First-principles data

α-Si3N4 in P31c (+1.2% uniaxial strain along [0001]) was studied in GGA-PBEsol, where its calculated bandgap equals 4.66 eV. As measured, unstrained Si3N4 (P31c) has an optical gap of 5.6 eV (powder, diffuse reflectance edge). Within r2SCAN+rVV10, tetragonal Pb3S2Te in I4/mmm, tetragonal (-1.5% uniaxial strain along [001]) is found to have a calculated bandgap of 0.39 eV.